First-principles data

Q: What does PBEsol give for a nanosheet of WSeTe (ε_biax = -1.2% in plane)?
A: The ionization potential is 4.81 eV.

Task: estimate the mBJ result for Mg2CdZn3S6 (P3m1).
Answer: CBM effective mass 0.34 m₀

Task: estimate the PBE result for TiWAl (Fmm2).
Answer: density of electronic states g(E) within roughly 0.2 eV on either side of the Fermi level 0.836 states/eV per atom

Q: What does HSE06 give for a nanosheet of TiBr3?
A: The maximum spin magnetic moment on a single atom is 0.933 μ_B.

Q: What does HSE06@PBE give for ZrGeSi2O8 (C2) (C2-ordered, unlike-pair fraction 100%)?
A: The theoretical band-gap energy is 6.44 eV.

Task: estimate the r²SCAN result for Al4PSb2As (Pmm2).
Answer: theoretical band-gap energy 0.99 eV

Q: What does LDA give for ordered In1.5Ga0.5O3 (R3) (remark: doubtful)?
A: The orientationally averaged effective hole mass (harmonic average) is 1.624 m₀.

Task: estimate the r²SCAN result for ThRh2Si2 (I4/mmm) (+2.4% biaxial (100) strain at constant perpendicular cell length).
Answer: lowest optical phonon frequency at Γ (imaginary shown as negative) 100.0 1/cm

Task: estimate the r²SCAN+rVV10 result for ordered Ge0.5Sn0.5O (P4mm) (remark: without LO-TO splitting).
Answer: highest phonon wavenumber at q = 0 (without LO–TO splitting) 499 1/cm

Q: What does revPBE give for ordered Zr0.4Ti0.6N (I4/mmm) ((001) in-plane biaxial strain of +1.5%)?
A: The density of electronic states g(E) within roughly 0.2 eV on either side of the Fermi level is 0.433 states/eV per atom.

Task: estimate the PBE result for CuAlF4 (Cmmm) (under an applied pressure of 2 GPa).
Answer: theoretical band-gap energy 0.60 eV

Task: estimate the rev-vdW-DF2 result for Ge2Ga2S5 (P-3m1).
Answer: E_f -0.50 eV atom⁻¹

Task: estimate the PBE+U result for Eu2Rh3Sn5 (Cmc2_1).
Answer: magnetization M 1.42 μB/atom

Task: estimate the PBE result for La2NiTiS6 (Fm-3m).
Answer: mean atomic volume 20.0 Å3/atom

Q: What does HSE06@PBE give for TeF4 (P2_12_12_1) (+4.5% [001]/[010] shear strain)?
A: The theoretical band-gap energy is 5.19 eV.

Task: estimate the rev-vdW-DF2 result for 2H-WTe2 (P6_3/mmc) (+2.4% biaxial (0001) strain at constant perpendicular cell length).
Answer: average nearest-neighbour interatomic distance 2.753 Å, shortest Te nearest-neighbour distance 2.753 Å and d_max from Te to its first coordination shell 2.753 Å

Task: estimate the PBE result for In2B3N3P2 (Cm) (under an applied pressure of 5 GPa).
Answer: orientationally averaged effective hole mass (harmonic average) 0.604 m₀

Q: What does PET-OMat-S+D3(BJ) (machine-learned potential) give for corundum-type In2O3 (R-3c) ((0001) in-plane biaxial strain of -1%)?
A: The mean atomic volume is 12.9 Å3/atom.
Experiment gives unstrained In2O3 (R-3c) a volume of 12.61 Å³/atom (diffraction).

Q: What does PBEsol give for a sheet of Sn2BiPCl2?
A: The theoretical band-gap energy is 0.38 eV.

Q: What does PBE give for MoPt2-type VPt2 ((100) in-plane biaxial strain of +1.2%)?
A: The mean atomic volume is 15.0 Å3/atom.
When unstrained VPt2 (Immm) is measured, the volume is 14.39 Å³/atom (diffraction).

Task: estimate the PBEsol result for A15 Ta3Au (Pm-3n) ((110) in-plane biaxial strain of -3%).
Answer: density of electronic states g(E) within roughly 0.2 eV on either side of the Fermi level 1.252 states/eV per atom and half-trace of the in-plane stress tensor (compression negative) -10.46 GPa

Q: What does PBE give for Ag2B3 (P63/mmc)?
A: The theoretical density is 6.959 g/cc, the average nearest-neighbour interatomic distance is 2.083 Å, the lattice parameter along the a axis is 2.987 Å, the lattice parameter c is 15.33 Å and the average Ag-site bond length (7 nearest neighbors) is 2.532 Å.

Task: estimate the PBE result for Al2Ga2SiO8 (C2/m).
Answer: CBM effective mass 0.36 m₀

Task: estimate the PBE result for Co2NiSn2S2 (C2/m) (under uniaxial strain of +2% in the [001] direction).
Answer: mean atomic volume 16.3 Å3/atom